Calculated properties

| compound | space group | expt. | functional | remark | result |
|---|---|---|---|---|---|
| β-SnS | - | SnS (Pnma): cohesive energy = 682 kJ/mol, or 3.53 eV per atom (heats of formation) | the RPA on formation and cohesion (on r²SCAN's orbitals) | - | RPA atomization energy per atom 3.53 eV/atom |
| C15 NbCo2 | - | volume = 12.95 Å³/atom (diffraction) | r²SCAN | - | atomic volume 13.0 Å³/atom |
| Th4ScCoPd14 | C2/m | - | r²SCAN | the magnetic order is undecided | total magnetic moment per atom 0.03 μB per atom |
| Fe3Ga2Ge | P6/mmm | - | r²SCAN | - | modulus of rigidity (G) 74 GPa; elastic modulus 184 GPa |
| YZrIrO6 | Pbca | - | r²SCAN | - | atomic volume 11.9 Å³/atom |
| W2Tc2H3 | Pbam | - | r²SCAN | - | crystallographic density Dx 14.36 g/cc; decomposition energy (negative if stable) 102 meV per atom; cohesion energy 5.01 eV/atom; density of states at the Fermi level 0.34 per eV per atom |
| VN2O7 | C2/m | - | r²SCAN+U+rVV10 | - | total magnetic moment per atom 0.00 μB per atom |
| BaFe2P4 | I4/mmm | - | r²SCAN | - | crystallographic density Dx 4.97 g/cc; decomposition energy (negative if stable) 118 meV per atom; cohesion energy 4.13 eV/atom; density of states at the Fermi level 0.66 per eV per atom |
| Ti4In3B2 | Pmmm | - | r²SCAN | - | total magnetic moment per atom 0.00 μB per atom |
| CdAuS2 | P-1 | - | r²SCANh | - | total magnetic moment per atom 0.00 μB per atom |
| Cu3Ge2Sb5 | I-4m2 | - | r²SCAN+rVV10 | - | atomic volume 25.6 Å³/atom |
| Sc3Nb4FeC8 | R-3m | - | GGA-PBEsol | - | bulk modulus 245 GPa |